First-principles data

crystal, space group, case, functional, remark, result, measured
SiO2(100) [I-42d] on α-Bi2Ti4O11(100), -, -, r²SCAN+rVV10 with HSE06 band edges, -, valence band offset (SiO2 relative to Bi2Ti4O11) -1.92 eV; conduction band offset (SiO2 relative to Bi2Ti4O11) 2.35 eV, -
trirutile ZnSb2O6(100) with a rhombohedral Ni3S2(10-11) overlayer, -, -, r²SCAN+rVV10, this method failed a lab check: work of separation, interfacial work of separation 0.861 J m-2, -
HfTi2Ta3, P3m1, -, DFT-r2SCAN, -, V/N 18.6 Å3/atom, -
"Fm-3m LiF(100) on Fd-3m Si(100), fit 3", -, -, r²SCAN+rVV10 with HSE06 band edges, -, valence band offset (LiF relative to Si) -5.76 eV; conduction band offset (LiF relative to Si) 4.97 eV, -
tetragonal Sr4As2O(001) on cubic GaAs(100), -, -, r²SCAN+rVV10 with HSE06 band edges, -, valence band offset (Sr4As2O relative to GaAs) -0.720 eV; conduction band offset (Sr4As2O relative to GaAs) -0.278 eV, -
"scheelite CaWO4(101) with a fcc Au(111) overlayer, fit 2", -, -, r²SCAN+rVV10, -, shortest interatomic distance across the interface 2.53 Å; dipole-induced potential shift at the interface 0.839 eV, -
"orthorhombic Ge2ON2(010) with a hexagonal AlN(10-10) overlayer, fit 2", -, -, r²SCAN+rVV10, -, interfacial work of separation 3.84 J m-2; shortest interatomic distance across the interface 1.84 Å; dipole-induced potential shift at the interface -0.841 eV, -
"In0.25Ga0.75As0.6875Sb0.3125/InP interface, pseudomorphic on InP(001)", -, -, HSE06 with spin–orbit coupling, -, conduction band offset (InP relative to In0.25Ga0.75As0.6875Sb0.3125) 0.0877 eV; valence band offset (In0.25Ga0.75As0.6875Sb0.3125 relative to InP) 0.747 eV; calculated band gap of In0.25Ga0.75As0.6875Sb0.3125 0.550 eV; calculated band gap of InP 1.38 eV, -
Zr8Sc4CsN15, No. 12, partner: Cu(001), DFT-r2SCAN, -, "W_adh with Cu(001) (DFT, r²SCAN) 0.05 J m-2; r2SCAN wetting ratio with Cu(001) 0.01; r²SCAN-calculated excess energy per unit area of the interface with Cu(001) 1.95 J m-2", -
cubic NaBr(100) with a cubic ScSb(100) overlayer, -, -, r²SCAN+rVV10, -, shortest interatomic distance across the interface 3.02 Å; dipole-induced potential shift at the interface 1.55 eV, -
rhombohedral Al6Ge5(11-20) contacted by fcc Cu(100), -, -, r²SCAN+rVV10 with HSE06 band edges, this method failed a lab check: a barrier's change between two metals on one substrate, n-SBH 0.661 eV; p-SBH 0.147 eV, -
ordered Hg0.25Cd0.5Zn0.25S(100) surface, No. 31, -, DFT-r2SCAN, -, E_surf 0.38 J m-2, -
"In0.8125Ga0.1875As/In0.1875Al0.8125As0.8125Sb0.1875 interface, pseudomorphic on In0.375Al0.625As(001)", -, -, HSE06 with spin–orbit coupling, -, conduction band offset (In0.1875Al0.8125As0.8125Sb0.1875 relative to In0.8125Ga0.1875As) 0.971 eV; valence band offset (In0.8125Ga0.1875As relative to In0.1875Al0.8125As0.8125Sb0.1875) 0.343 eV; calculated band gap of In0.8125Ga0.1875As 0.433 eV; calculated band gap of In0.1875Al0.8125As0.8125Sb0.1875 1.75 eV, -
hexagonal GaN(11-20) with an orthorhombic Ca2SiO4(010) overlayer, -, -, r²SCAN+rVV10, -, interfacial work of separation 1.32 J m-2; shortest interatomic distance across the interface 1.85 Å; dipole-induced potential shift at the interface -1.22 eV, -
R-3m HgIn(01-12) on Fm-3m K2Te(111), -, -, r²SCAN+rVV10 with HSE06 band edges, this method failed a lab check: a barrier's change between two metals on one substrate, n-SBH 0.940 eV; p-SBH 1.84 eV, -
"Fm-3m Pt(110) on P63mc GaN(11-20), fit 2", -, -, r²SCAN+rVV10, -, shortest interatomic distance across the interface 2.07 Å; dipole-induced potential shift at the interface 0.594 eV, -
orthorhombic FeB(210) with a cubic VN(100) overlayer, -, -, r²SCAN+rVV10, -, shortest interatomic distance across the interface 2.21 Å; work function difference (VN minus FeB) -1.25 eV, -
GaN channel with an a-Ga2O3 dielectric, -, -, DFT-r2SCAN, a learned potential made the glass, volumetric mass density of the gate dielectric 4.99 g cm⁻³; optical dielectric constant of the insulator 3.40, -
Ga5Tl3O12, No. 7, -, r²SCAN+rVV10, -, shear elastic modulus 45 GPa; modulus of elasticity in tension 120 GPa, -
"mullite-type Bi2Al4O9(001) with a cubic ZnSe(100) overlayer, fit 3", -, -, r²SCAN+rVV10, -, interfacial work of separation 0.724 J m-2; shortest interatomic distance across the interface 1.97 Å; dipole-induced potential shift at the interface 1.75 eV, -
Sb on CdSe(10-10), -, -, r²SCAN with HSE06 band edges, this method failed a lab check: a barrier's change between two contacts on one III–V crystal; this method failed a lab check: a barrier's change between two nitrides or other such compounds on Si or Ge, n-SBH 0.0933 eV; p-SBH 1.32 eV, -
Fm-3m LaBi(100) on Fm-3m CaO(100), -, -, r²SCAN+rVV10, this method failed a lab check: work of separation, interfacial work of separation 0.847 J m-2, -
AlReTiHf, No. 216, -, DFT-r2SCAN, -, ΔEf -0.41 eV/atom, -
PtRu gate on a-HfO2, -, -, r²SCAN with HSE06 band edges, a learned potential made the glass; doubtful, p-SBH 3.10 eV, -
pure-silica chabazite (SiO2), R-3m, -, DFT-r2SCAN, -, bulk modulus B 68 GPa, "SiO2 (rutile type, P42/mnm): bulk modulus 313 GPa (single crystal, single-crystal XRD compression)"
cubic ZnS(110) with a rhombohedral Sb(0001) overlayer, -, -, r²SCAN+rVV10, this method failed a lab check: work of separation, interfacial work of separation 0.315 J m-2, -
"hexagonal AlN(0001)A contacted by hexagonal Nd(0001), fit 2", -, -, r²SCAN+rVV10 with HSE06 band edges, this method failed a lab check: a barrier's change between two metals on one substrate; 4f levels left out, n-SBH 3.00 eV; p-SBH 2.64 eV, -
Mg gate on a-Al2O3, -, -, DFT-r2SCAN, a learned potential made the glass, vacuum work function of the separated metal slab 3.62 eV, -
Nb2Ta2P3S, No. 187, -, DFT-r2SCAN, -, ΔEf -1.06 eV/atom, -
body-centered tetragonal In(001) with a rutile RuO2(100) overlayer, -, -, r²SCAN+rVV10, -, interfacial work of separation 1.74 J m-2; shortest interatomic distance across the interface 2.06 Å; work function difference (RuO2 minus In) 1.65 eV, -
cubic CaSe(100) with a cubic Ca(100) overlayer, -, -, r²SCAN+rVV10, -, shortest interatomic distance across the interface 3.01 Å; dipole-induced potential shift at the interface 0.464 eV, -
"β-Al0.75In0.25GaO3/β-AlGaO3 interface, pseudomorphic on β-AlGaO3(010)", -, -, a dielectric-dependent hybrid with spin–orbit coupling, this method failed a lab check: barrier for holes, valence band offset (β-Al0.75In0.25GaO3 relative to β-AlGaO3) 0.0868 eV, -